First-principles data

formula  space group  system  functional  remark  result  experimental value
KRuO3  Pm-3m  -  PBEsol  -  average volume per atom 11.5 Å³/atom  -
Ti2NbVSi4  Pmmm  (010) plane strained biaxially by -3%  HSE06  -  computed E_g 0.00 eV  -
Rb2Ag2HfTe4  C2/m  -  PET-OMat-S (machine-learned potential)  -  bulk elastic modulus 25 GPa  -
L10 PtMn  -  -  PBEsol+DMFT  -  long-time d-shell moment in the paramagnet (maximum over sites) 3.753 Bohr magnetons; maximum short-time (τ = 0) d-shell moment 3.885 Bohr magnetons  -
MoRuCoSi3  Pmm2  -  r²SCAN  -  cell length a 3.853 angstrom; lattice constant b 3.957 angstrom; c-axis length 5.717 angstrom; mass density 6.481 g cm⁻³; mean nearest-neighbour distance 2.380 angstrom  -
cubic triniobium tin  -  -  r2SCAN+SOC  -  density of states within about 0.2 eV of the Fermi energy 1.378 states/eV per atom  -
moncheite (platinum ditelluride)  -  (0001) plane strained biaxially by +1%  OFR2  -  density of states within about 0.2 eV of the Fermi energy 0.419 states/eV per atom; E_strain 2.553 meV atom⁻¹; mean in-plane stress σ_∥ (positive = tensile) 1.641 GPa  -
Ta2Ru5Co  P4/mmm  -  BEEF-vdW  doubtful: it includes the strain energy of another functional's geometry  formation energy per atom -0.18 eV atom⁻¹  -
Br (bromine)  Cmce  at p = 2 GPa  HSE06+D3  -  computed minimum direct band gap 2.863 eV; harmonic mean of the directional hole effective masses 0.535 mₑ  -
L12 SnNi3  Pm-3m  -  SevenNet-0 (machine-learned potential)  -  formation energy per atom -0.20 eV atom⁻¹  SnNi3 (LT, P63/mmc): formation enthalpy -93.8 kJ/mol (298 K)
Ba2Lu2O5  C2/m  -  r²SCAN  -  mass density 7.261 g cm⁻³; mean nearest-neighbour distance 2.231 angstrom; cell length a 12.27 angstrom; lattice constant b 4.374 angstrom; c-axis length 6.432 angstrom; lattice parameter β (conventional cell) 111.0 deg  -
Mg2ZnCdO4  P1  ordered P1 structure  SCAN  doubtful: it includes the strain energy of another functional's geometry  formation energy per atom -2.18 eV atom⁻¹  -
InGa2Al2P5  I-4m2  -  PBEsol  -  bulk elastic modulus 82 GPa  -
LiFeHfTiO6  R3  -  TASK  -  net spin moment 0.50 Bohr magnetons per atom  -
Cu2CdSiSeS3  P1  -  r²SCAN  -  formation energy per atom -0.58 eV atom⁻¹  -
MgZn3S3Te  P3m1  [0001], [1-100] shear strain component = +6.75%  r²SCAN  -  mean nearest-neighbour distance 2.381 angstrom; d_min(S–first shell) 2.320 angstrom; longest S bond length in the first coordination shell 2.457 angstrom  -
LiNi2Ga3O8  Cm  -  r²SCAN  -  net spin moment 0.14 Bohr magnetons per atom  -
K2TlPO4  Imm2  (001) plane strained biaxially by +0.75%  r²SCAN  doubtful  electron effective mass m* 1.02 mₑ  -
VTl2F4  I4/mmm  ε_biax = -3% in the (110) plane, all other strains zero  r²SCAN  -  mean nearest-neighbour distance 2.217 angstrom; d_min(V–first shell) 2.038 angstrom; longest V bond length in the first coordination shell 2.051 angstrom  -
PbFI  -  two-dimensional crystal, in-plane uniaxial ε = +2%, ⊥ shortest lattice translation  HSE06  -  IP 7.18 eV  -
delafossite ScCuO2  R-3m  ε_biax = +4.5% in the (0001) plane, all other strains zero  HSE06  -  computed minimum direct band gap 3.722 eV; harmonic mean of the directional hole effective masses 3.421 mₑ; E_strain 41.91 meV atom⁻¹; mean in-plane stress σ_∥ (positive = tensile) 11.10 GPa  unstrained ScCuO2 (3-layer polytype, R-3m): optical gap 3.88 eV (powder, UV-vis absorption spectra)
PtIrGeSi  Pm  (010) plane strained biaxially by +1.5%  PBEsol  -  computed E_g 0.00 eV  -
TaW2Ge  Ama2  -  PBEsol  -  formation energy per atom -0.06 eV atom⁻¹  -
C6H4S4  P2_1/c  -  r2SCAN+D3(BJ)  -  average volume per atom 13.6 Å³/atom  volume 13.96 Å³/atom (150 K, diffraction)